tetragonal BaPd2Ag4 (space group I4/mmm) / DFT (LDA) / mean density of states in a window of roughly ±0.2 eV centred on E_F 0.332 states/eV per atom
monoclinic Sb2SSeI2 (space group Pm), 2D sheet, 1-layer-thick film / rVV10 (remark: doubtful) / E_vac − E_CBM 4.55 eV
Pt3Se4Te2 (space group Cm), sheet, 2 layers / r²SCAN+D3(BJ)-ATM / computed min. direct gap 0.449 eV
CoPt2Ni3 (space group P3m1) / DFT-HSE06 / mean density of states in a window of roughly ±0.2 eV centred on E_F 0.307 states/eV per atom / spin polarization near the Fermi level -18.59 % / maximum atom-resolved spin moment 2.080 μB
Al2C (space group P63/mmc), (11-20) surface, 9.3 Å film / PET-OMAD-S (machine-learned potential) / surface energy γ 1.67 J/m²
tetragonal V8Ru (space group I4/mmm), niobium on the vanadium site (next to 2 Ru and 6 V), 1/24 substitution / DFT-PBEsol / mean density of states in a window of roughly ±0.4 eV centred on E_F 1.182 states/eV per atom
Al6Ge5 (space group R-3c), Mg substituting for Al, 1 in 24 / MACE-MPA-0 (machine-learned potential) / energy of substitution -0.15 eV
rhombohedral Mg4RhAu2Ag (space group R-3m), calcium on the magnesium site (next to 3 Ag, 4 Au, 6 Mg and 1 Rh), 1/16 substitution / MS0 (remark: doubtful: it includes the strain energy of another functional's geometry) / energy of substitution 0.76 eV
orthorhombic SrZnOTe (space group Cmc2_1), (1 0 0) slab, 4.2 Å slab / DFT-PBEsol / surface energy γ 0.52 J/m²
Ti8Fe3CoIn4 (space group P1) / DFT-HSE06 / computed band gap 0.00 eV
Y2Sc4InN7 (space group Imm2), neutral N vacancy (site 4 of 7), 28-atom cell / DFT-r2SCAN / mean radial displacement of the defect's first coordination shell (positive outward) 0.100 Å / greatest distance moved by any host atom 0.124 Å
As2Te3 (space group C2/m) / PET-MAD-S 1.6+D3(BJ) (machine-learned potential) / polycrystalline shear modulus in the Voigt-Reuss-Hill approximation 20.38 GPa / VRH Young's modulus 51.45 GPa / ν (Hill average) 0.262
cubic Ba4Pd3 (space group I-43d), neutral vacant palladium site, 28-site supercell, μ_Ba at the Ba-rich limit / BEEF-vdW (remark: doubtful: it includes the strain energy of another functional's geometry) / defect formation energy 0.00 eV
orthorhombic Ta2WMo2 (space group Fmm2), neutral vacant tantalum site (next to 4 Mo and 4 Ta), 35-atom host supercell, chemical potentials taken from the elemental phases / DFT-HSE06 (remark: doubtful: it includes the strain energy of another functional's geometry) / defect formation energy 4.26 eV
C15 TiCo2 (space group Fd-3m), Be substituting for Co, 6.25% Be / DFT-r2SCAN / mean density of states in a window of roughly ±0.4 eV centred on E_F 1.276 states/eV per atom
AgSn2TeSe3 (space group R-3m), neutral Se-on-Ag antisite, 28-atom cell / DFT-PBEsol / mean density of states in a window of roughly ±0.4 eV centred on E_F 0.347 states/eV per atom
monoclinic K3BP2 (space group C2/c) / DFT (LDA) / computed max. energy gap near E_F 1.431 eV / computed ε(lowest unoccupied) − ε(highest occupied) 1.431 eV
monoclinic Ti7PtAg4 (space group C2/m) / DFT-PBEsol / average volume per atom 16.1 Å³ per atom
NbMo2Se4Te2, neutral Te-on-Se antisite (next to 2 Mo and 1 Nb) in a sheet, 27-atom cell / DFT-PBEsol (remark: doubtful) / workfunction 5.00 eV
Y2GeAs (space group Cmcm) / DFT (LDA) (remark: doubtful: it includes the strain energy of another functional's geometry) / formation energy per atom -1.28 eV atom⁻¹
tetragonal Fe2Al (space group I4_1/amd), (1 1 0) slab, 6.3 Å slab / DFT-HSE06 / computed band gap 0.00 eV
NaAuI4O12 (space group P1), Mo substituting for I (site 2 of 4), 1 in 8 / DFT-HSE06 / unit-cell parameter a 5.704 Å / b 7.927 Å / lattice constant c 7.958 Å / average distance from the dopant site to its 3 nearest neighbors 1.730 Å / per-atom volume change ΔV/V_0 3.533 %
tetragonal ScMo2In4 (space group I4/mmm) / DFT-HSE06 / formation energy per atom 0.04 eV atom⁻¹
monoclinic Pb2Mg2As2O8ClF (space group C2) / SCAN+rVV10 (remark: doubtful: it includes the strain energy of another functional's geometry) / formation energy per atom -1.95 eV atom⁻¹
Cs3MoO3F3 (space group R3), W substituting for Mo, 1 in 4 / DFT-HSE06 (remark: doubtful: two programs disagree under PBEsol) / energy of substitution -0.85 eV
hexagonal YbCuSb (space group P6_3mc), (11-20) slab, 6.7 Å slab / DFT-r2SCAN (remark: 4f levels left out) / valence band maximum below the vacuum level 3.83 eV
monoclinic Y3Sc2AlN6 (space group C2/m), (0 1 0) slab, 14.7 Å slab / DFT-PBEsol / valence band maximum below the vacuum level 2.89 eV
Cu2CdSiS4 (space group I-42m), (100) surface, 5.4 Å film / HISS / valence band maximum below the vacuum level 6.78 eV
monoclinic ordered Ta0.5Nb0.5P (space group Pc), neutral vacant phosphorus site (next to 1 Nb and 5 Ta), 32-atom host supercell, chemical potentials taken from the elemental phases / DFT (LDA) (remark: doubtful: it includes the strain energy of another functional's geometry) / defect formation energy 4.86 eV
Ni2AuSn4 (space group R-3m), Cd substituting for Au, 1 in 4 / DFT-HSE06 / mean density of states in a window of roughly ±0.4 eV centred on E_F 0.314 states/eV per atom
Ge4SSe3 (space group Cmc21) / DFT-HSE06 / computed band gap 1.27 eV [experiment: GeS0.25Se0.75 (alloy, Pnma): band gap = 1.27 eV (nanostructure, diffuse reflectance)]
monoclinic ordered In0.5Ga0.5S0.25Se0.75 (space group Pm), neutral vacant gallium site (next to 1 Ga, 2 S and 1 Se), simulation box of 32 atoms / DD-RSH-CAM (remark: doubtful: the moment doesn't fit the electron count, so bands are partly filled on this k-mesh) / computed max. energy gap near E_F 0.953 eV / computed ε(lowest unoccupied) − ε(highest occupied) 0.000 eV / net spin magnetic moment per cell 0.750 μB / maximum atom-resolved spin moment 0.135 μB